Formula	Space group	Case	Method	Remark	Result	expt.
Sn2NF4I	Pmmm	-	DFT-PBEsol	-	density 4.154 g/cm³; mean distance to the nearest neighbour 2.197 Å; lattice constant a 4.036 Å; lattice constant b 5.311 Å; lattice constant c 8.472 Å; mean distance from the I site to its 2 nearest neighbours 2.656 Å	-
spinel CuGa2O4	Fd-3m	-	DFT-PBEsol	not the ground state	density 6.115 g/cm³; mean distance to the nearest neighbour 1.976 Å; lattice constant a 8.340 Å; mean distance from the Cu site to its 4 nearest neighbours 1.968 Å	density = 6.17 g/cm³ (spinel, X-ray density), a = 8.31 Å (spinel)
delta-V$_{2}$O$_{5}$	C2/c	-	DFT-PBE	-	density 4.067 g/cm³; mean distance to the nearest neighbour 1.707 Å; lattice constant a 11.97 Å; lattice constant b 4.702 Å; lattice constant c 5.425 Å; β of the conventional cell 103.3 °	a = 11.972, b = 4.702, c = 5.325 Å (powder, X-ray diffraction, on the paper's own axes); V2O5 (orthorhombic, Pmmn): density = 3.35 g/cm³ (theoretical density)
ScBiSe2Te	R3m	-	PBE+D3(BJ)	-	density 6.528 g/cm³; mean distance to the nearest neighbour 2.854 Å; lattice constant a 4.038 Å; lattice constant c 58.31 Å; mean distance from the Bi site to its 6 nearest neighbours 2.983 Å	-
ZrMnAuIn	P4mm	-	DFT-PBE	-	density 9.900 g/cm³; mean distance to the nearest neighbour 2.888 Å; lattice constant a 3.467 Å; lattice constant c 6.389 Å; mean distance from the Mn site to its 9 nearest neighbours 2.908 Å	-
BaHgPbSe3	P-6	at 2 GPa	DFT-PBE	-	density 6.778 g/cm³; mean distance to the nearest neighbour 2.914 Å; shortest distance from Se to its first shell of neighbours 2.835 Å; longest distance from Se to its first shell of neighbours 2.835 Å; change in volume -24.97 %	-
K$_{2}$CuSbCl$_{6}$	Fm$\bar{3}$m	-	DFT-r2SCAN	-	density 2.957 g/cm³; mean distance to the nearest neighbour 2.715 Å; lattice constant a 10.23 Å; mean distance from the Cu site to its 6 nearest neighbours 2.468 Å	-
InBN$_{2}$	P3m1	-	DFT-r2SCAN	-	density 6.040 g/cm³; mean distance to the nearest neighbour 1.705 Å; lattice constant a 3.068 Å; lattice constant c 5.181 Å; mean distance from the B site to its 4 nearest neighbours 1.753 Å	-
rock-salt ScN	-	ε$_{biax}$ = +4.5% in the (001) plane	DFT-PBEsol	-	density 4.092 g/cm³; mean distance to the nearest neighbour 2.191 Å; shortest distance from N to its first shell of neighbours 2.191 Å; longest distance from N to its first shell of neighbours 2.337 Å; strain normal to the (001) plane -2.030 %	unstrained ScN (B1, Fm-3m): density = 4.21 g/cm³
AlGa$_{3}$N$_{4}$	P3m1	-	DFT-PBEsol	-	density 5.444 g/cm³; mean distance to the nearest neighbour 1.924 Å; lattice constant a 3.164 Å; lattice constant c 10.28 Å; mean distance from the Al site to its 4 nearest neighbours 1.910 Å	-
InS	P63mc	-	DFT-r2SCAN	-	density 4.409 g/cm³; mean distance to the nearest neighbour 2.639 Å; lattice constant a 3.944 Å; lattice constant c 8.214 Å; shortest distance from In to another atom 2.639 Å	InS (orthorhombic, Pnnm): density = 5.2 g/cm³ (298 K)
zinc-blende GaN	F$\bar{4}$3m	-	DFT-PBEsol	-	density 6.110 g/cm³; mean distance to the nearest neighbour 1.948 Å; lattice constant a 4.498 Å; mean distance from the N site to its 4 nearest neighbours 1.948 Å	density = 6.095 g/cm³ (zincblende), a = 4.5 Å (zincblende, 298 K)
AuI	P6$_{3}$mc	-	DFT-PBEsol	-	density 8.324 g/cm³; lattice constant a 4.518 Å; mean distance from the Au site to its 4 nearest neighbours 2.759 Å	AuI (P42/ncm): density = 8.25 g/cm³ (293 K, pycnometry)
WReO$_{6}$	P4/mmm	-	DFT-PBEsol	-	density 7.122 g/cm³; mean distance to the nearest neighbour 1.886 Å; lattice constant a 3.787 Å; lattice constant c 7.577 Å; mean distance from the Re site to its 6 nearest neighbours 1.887 Å	-
PtSi	P6$_{3}$mc	-	DFT-PBEsol	-	density 9.796 g/cm³; mean distance to the nearest neighbour 2.321 Å; lattice constant a 3.553 Å; lattice constant c 6.921 Å; shortest distance from Pt to another atom 2.321 Å	PtSi (MnP type, Pnma): density = 12.394 g/cm³ (X-ray density)
ZrPtSi	F$\bar{4}$3m	-	DFT-PBEsol	-	density 9.329 g/cm³; mean distance to the nearest neighbour 2.629 Å; lattice constant a 6.072 Å; mean distance from the Zr site to its 4 nearest neighbours 2.629 Å	-
ScFeAl$_{2}$O$_{6}$	P$\bar{3}$m1	-	DFT-PBEsol	not the ground state	density 4.135 g/cm³; mean distance to the nearest neighbour 1.904 Å; lattice constant a 3.167 Å; lattice constant c 11.59 Å; mean distance from the Fe site to its 6 nearest neighbours 2.077 Å	-
Ta$_{2}$Nb$_{5}$C$_{7}$	C2/m	C2/m-type order, 48% pairs of dissimilar atoms	DFT-PBEsol	-	density 9.823 g/cm³; mean distance to the nearest neighbour 2.218 Å; lattice constant a 10.43 Å; lattice constant b 3.141 Å; lattice constant c 9.441 Å; β of the conventional cell 95.67 °	-
MoReSe$_{4}$	P$\bar{6}$m2	-	rev-vdW-DF2	-	density 8.169 g/cm³; mean distance to the nearest neighbour 2.537 Å; lattice constant a 3.305 Å; lattice constant c 12.85 Å; mean distance from the Se site to its 3 nearest neighbours 2.537 Å	-
Ge$_{2}$SnSe$_{2}$Te	I4/mmm	-	DFT (LDA)	-	density 6.205 g/cm³; mean distance to the nearest neighbour 2.747 Å; lattice constant a 4.127 Å; lattice constant c 17.27 Å; mean distance from the Ge site to its 6 nearest neighbours 2.892 Å	-
Mg$_{2}$SSe	R3m	-	DFT-PBEsol	-	density 2.729 g/cm³; mean distance to the nearest neighbour 2.478 Å; lattice constant a 4.093 Å; lattice constant c 20.09 Å; mean distance from the Mg site to its 4 nearest neighbours 2.509 Å	-
BaAg$_{2}$In	R$\bar{3}$m	-	DFT-PBEsol	-	density 6.960 g/cm³; mean distance to the nearest neighbour 2.935 Å; lattice constant a 4.788 Å; lattice constant c 16.87 Å; mean distance from the In site to its 6 nearest neighbours 2.809 Å	-
B2 MgY	Pm-3m	started as Pmma	DFT-PBEsol	-	density 3.540 g/cm³; mean distance to the nearest neighbour 3.255 Å; lattice constant a 3.759 Å; shortest distance from Mg to another atom 3.255 Å	a = 3.79 Å (CsCl type, 298 K)
Y$_{2}$Sc$_{2}$GaN$_{5}$	Cm	-	DFT-PBEsol	-	density 5.488 g/cm³; mean distance to the nearest neighbour 2.171 Å; lattice constant a 10.17 Å; lattice constant b 4.636 Å; lattice constant c 7.201 Å; β of the conventional cell 133.4 °	-